Crystal; Space group; Case; Method; Remark; Result; measured
ordered GaP0.8As0.2; Cm, no. 8; (010)-oriented surface, 5.8 Å film; GGA-PBEsol; -; specific surface energy 0.89 J/m²; -
LaSO; Cmce; (110) surface, 13.4 Å film; r²SCAN; -; VBM depth below vacuum 3.70 eV; -
rock salt HfN; -; (001)-oriented surface, 11.3 Å film; r²SCAN; -; density of states within about 0.2 eV of the Fermi energy 0.303 states/eV per atom; -
gray tin (Sn); -; (110)-oriented surface, 11.8 Å film, hydrogen-capped; r²SCAN; -; EA 4.05 eV; -
tetragonal InTe; I4/mcm, no. 140; (101)-oriented surface, 8.3 Å film; GGA-PBE; -; EA 3.93 eV; -
orthorhombic WP; -; -; GGA-PBE; -; E_form -0.39 eV per atom; -
wurtzite CdTe; P63mc; Br substituting for Te, 1 in 18; PET-MAD-S 1.6 (machine-learned potential); -; substitution energy -0.25 eV; -
ordered CdSe0.75S0.25; Pm-3m, no. 221; -; WC; doubtful: it includes the strain energy of another functional's geometry; CdS–CdSe mixing energy (Fm-3m endmembers as reference) 11.64 meV atom⁻¹; -
Al2NP; P3m1, no. 156; -; HSE; -; calculated minimum direct energy gap 0.285 eV; -
c-BP; -; (110)-oriented surface, 9.5 Å film; GGA-PBE; -; calculated Eg 0.50 eV; bulk BP (zincblende, F-43m): band gap 2.1 eV (300 K)
HfSSe; P3m1; sheet, 3 layers; HSE; -; calculated Eg 1.31 eV; -
ordered GeS0.5Se0.5; Pmc2_1, no. 26; atomically thin sheet, 1 layer; HSE06@PBE; -; VBM depth below vacuum 4.93 eV; GeS0.5Se0.5 (alloy, Pnma): ionisation energy 5.6 eV (XPS)
VMn7N2; P4/mmm, no. 123; -; DFT-LDA; doubtful; "density of states within about 0.4 eV of the Fermi energy 1.036 states/eV per atom; degree of spin polarisation around EF 23.18 %; maximum local spin moment 2.325 Bohr magnetons"; -
ordered In1.5Al1.5N2P; P3m1, no. 156; neutral In vacancy (site 2 of 3), 36-atom cell, from the pure elements; PET-OMat-S (machine-learned potential); -; E_form -0.51 eV; -
2H-VS2; P6_3/mmc, no. 194; -; DFT-LDA; -; "density of states within about 0.2 eV of the Fermi energy 0.944 states/eV per atom; maximum local spin moment 0.000 Bohr magnetons"; -
MoP2; C2/m, no. 12; (100)-oriented surface, 11.2 Å film; DFT-LDA; -; density of states within about 0.2 eV of the Fermi energy 0.384 states/eV per atom; -
CoNiAl2; P4/mmm, no. 123; (110)-oriented surface, 4.0 Å film; DFT-LDA; -; density of states within about 0.2 eV of the Fermi energy 0.846 states/eV per atom; -
Ge-III; -; (001)-oriented surface, 5.3 Å film, hydrogen-capped; r²SCAN; -; VBM depth below vacuum 5.42 eV; -
W2TeMoO12; Pmmm, no. 47; -; GGA-PBEsol; doubtful: the cell and its end members may not have kept one structure; W3MoO12–Te3MoO12 mixing energy (P4/mmm endmembers as reference) -15.99 meV atom⁻¹; -
CoNiSi4; P4/mmm, no. 123; (101)-oriented surface, 6.2 Å film; GGA-PBE; -; "mean nearest-neighbour distance 2.301 Å; film thickness (nucleus to nucleus) 4.494 Å; shortest interatomic distance d_min 2.279 Å"; -
CaZn2P2; C2/m, no. 12; -; GGA-PBEsol; doubtful; "average high-frequency dielectric constant 11.35; long-wavelength index of refraction (isotropic average) 3.368"; -
Al3V3N8; P-6; -; GGA-PBE; doubtful; density of states within about 0.4 eV of the Fermi energy 0.160 states/eV per atom; -
A-type Lu2O3; P-3m1, no. 164; (0001)-oriented surface, 5.8 Å film; r²SCAN; -; EA 2.70 eV; Lu2O3 (Ia-3): electron affinity 2 eV
Cs2SiCl5F; I4mm, no. 107; -; GGA-PBEsol; -; electron effective mass m* 0.66 m_0; -